DFT results

formula; space group; system; method; remark; result; measured
Ga2InNSb2; No. 44; -; PET-MAD-S 1.6 (machine-learned potential); -; formation energy per atom -0.12 eV atom⁻¹; -
Ta2W2Se6TeS; Cm; -; HSE06+D3(BJ); -; calculated E_gap 0.00 eV; -
Ni7Cu; No. 225; -; HSE06; -; atomic volume 11.1 Å^3/atom; -
MgTaCu2; No. 123; -; r2SCAN; -; formation energy per atom 0.05 eV atom⁻¹; -
CaFe2O4-type SrIn2O4; -; (001)-plane biaxial strain: +0.8%; PBEsol; -; "strain-induced change in total energy 1.255 meV per atom; ⟨σ∥⟩ (tension positive) 1.889 GPa"; -
YSc2InN4; I4/mmm; -; PET-MAD-S 1.6 (machine-learned potential); -; bulk modulus K 182 GPa; -
Ti3Pt3Sn2Si; No. 156; -; PBEsol; without LO-TO splitting; highest phonon wavenumber at q = 0 (without LO–TO splitting) 319 cm⁻¹; -
Sn2PtS3Se3; No. 156; +2.4% uniaxial strain parallel to [0001]; PET-OMat-S+D3(BJ) (machine-learned potential); without LO-TO splitting; highest phonon wavenumber at q = 0 (without LO–TO splitting) 320 cm⁻¹; -
K4Pd2SO5; No. 8; -; SevenNet-l3i5 (machine-learned potential); -; bulk modulus K 54 GPa; -
RbCl; No. 160; -; PBEsol; -; bulk modulus K 16 GPa; RbCl (Fm-3m): bulk modulus = 16.2 GPa
Sc2AlN3; No. 71; -1.5% uniaxial strain parallel to [001]; HSE06; -; "d_max from N to its first coordination shell 2.230 Å; average strain perpendicular to the loading direction 0.303 %"; -
BeMgGe2As4; No. 121; -; r2SCAN+SOC; doubtful: it includes the strain energy of another functional's geometry; formation energy per atom -0.26 eV atom⁻¹; -
PdNi2AuSn2; Cmmm; -; r2SCAN; -; "unit cell dimension a 5.504 Å; b 9.122 Å; c lattice constant 4.240 Å; calculated density 10.27 g/cm^3; average nearest-neighbor distance ⟨dNN⟩ 2.623 Å; average distance from Au to its 6 nearest neighbors 2.693 Å"; -
VTaAl6; No. 123; -; PET-MAD-S 1.6 (machine-learned potential); -; "isotropic shear modulus μ (Hill approximation) 104.4 GPa; VRH Young's modulus 246.9 GPa; C11 247.6 GPa; C12 101.9 GPa; C13 47.40 GPa; C33 280.9 GPa"; -
Sc3AlN4; No. 139; (001)-plane biaxial strain: +0.5%; SevenNet-l3i5 (machine-learned potential); -; "strain-induced change in total energy 0.661 meV per atom; ⟨σ∥⟩ (tension positive) 1.928 GPa"; -
SnCd4SeTe4; No. 160; -; r2SCAN50; -; calculated smallest direct gap 3.085 eV; -
PtTeCl2; No. 2; -; rVV10; -; "unit cell dimension a 4.020 Å; b 6.855 Å; c lattice constant 7.646 Å; calculated density 6.552 g/cm^3; average nearest-neighbor distance ⟨dNN⟩ 2.536 Å; average nearest-neighbor distance for chlorine atoms 2.536 Å"; -
Ga4BAs5; R3m; -0.5% uniaxial strain along [11-20]; PBEsol; -; "strain-induced change in total energy 0.173 meV per atom; stress along the uniaxial loading direction (positive for tension) -0.556 GPa"; -
MgSc2GeN4; I-42m; -; PBEsol; -; ε(0) 11.4; -
Pt2As; No. 139; -; PBEsol; -; atomic volume 17.0 Å^3/atom; -
Mg3ZnSeTe3; No. 8; -; HSE06; -; atomic volume 30.7 Å^3/atom; -
HgZnSi2Bi4; No. 82; -; SevenNet-l3i5 (machine-learned potential); without LO-TO splitting; highest phonon wavenumber at q = 0 (without LO–TO splitting) 272 cm⁻¹; -
GeSi7; No. 115; -4.5% uniaxial strain parallel to [001]; r2SCAN; -; "unit cell dimension a 3.916 Å; c lattice constant 10.43 Å; calculated density 2.795 g/cm^3; average nearest-neighbor distance ⟨dNN⟩ 2.348 Å; minimum distance from Ge to its nearest neighbors 2.374 Å; d_max from Ge to its first coordination shell 2.374 Å"; -
CdMg7S5Se3; No. 156; -; r2SCAN; -; formation energy per atom -1.48 eV atom⁻¹; -